Simulation summary

GLLB-SC run on moschelite (HgI), under 1 GPa pressure (remark: doubtful) finished: average electron effective mass = 0.18 mₑ
DFT (PBEsol) run on MgTiGeO5 (Amm2) finished: atomic volume = 11.1 Å^3/atom
PET-MAD-S 1.6 (machine-learned potential) run on cristobalite SiO2 (P41212) finished: G_Hill = 40.82 GPa, polycrystalline Young's modulus (Hill) = 69.03 GPa, single-crystal elastic constant C11 = 56.47 GPa, single-crystal elastic constant C12 = 3.68 GPa, single-crystal elastic constant C13 = -4.26 GPa, single-crystal elastic constant C33 = 55.38 GPa; vs measured: shear modulus = 39.1 GPa (α-cristobalite, 298 K, isotropic average), Young's modulus = 65 GPa (low cristobalite, 296 K), C11 = 59.4 GPa (single crystal, Brillouin scattering), C12 = 3.8 GPa (Brillouin scattering), C13 = -4.4 GPa (Brillouin scattering), C33 = 42.4 GPa (single crystal, Brillouin scattering)
r2SCAN meta-GGA run on tungsten silicide WSi2 (P6/mmm) finished: mean density of states in a window of roughly ±0.2 eV centred on EF = 0.394 states/eV per atom, avg. Fermi velocity vF = 8.486 10⁵ m/s